formula; space group; system; method; result; lab value
ReAlPb; P4/nmm; -; r²SCAN-L; ΔHf 0.19 eV/atom; -
CaNbP2; R-3m; -; PET-OMAD-S (machine-learned potential); lowest optical-branch frequency at the BZ center (negative for an imaginary mode) 153.4 cm⁻¹; -
In2SnSe5; P1; -; HISS; atomic volume 33.5 Å³/atom; -
AgTaO3; R-3c; -; r²SCAN; atomic volume 12.1 Å³/atom; AgTaO3 (R3c): volume = 12.10 Å³/atom (diffraction)
VW2NbSi8; P4/mmm; -; PBEsol; atomic volume 13.4 Å³/atom; -
ordered NiTe0.25S0.75; Pm; -; rVV10; "electronic density of states near the Fermi level (within about 0.2 eV) 0.795 states/eV per atom; isotropic shear modulus μ (Hill approximation) 19.44 GPa; VRH-averaged elastic modulus E 51.01 GPa; Hill-averaged Poisson ratio 0.312"; -
YGa3Al2N6; P-4m2; lattice fixed to that of ScGa3Al2N6; B3LYP; computed band gap Eg 3.44 eV; -
Si2GeAl; Cm; -; LAK; ΔHf 0.49 eV/atom; -
C2FNO; P-1; -; rVV10; K0 8 GPa; -
BeCd2O3; Imm2; (001)-plane biaxial strain: -2.4%; PBEsol; "strain-induced change in total energy 5.155 meV per atom; average in-plane stress (tensile positive) -2.903 GPa"; -
ordered Hg0.75Zn0.25Se; I-42m; -; PET-MAD-S 1.6 (machine-learned potential); "elastic constant C44 24.37 GPa; Hill-averaged Poisson ratio 0.349; speed of sound (longitudinal, polycrystalline) 3.140 km s⁻¹; transverse acoustic velocity vT in polycrystalline form 1.510 km s⁻¹; Debye temperature (elastic) 166.9 K"; -
Ca2MgSi3; R-3m; -; r²SCAN+D3(BJ)-ATM; atomic volume 19.5 Å³/atom; -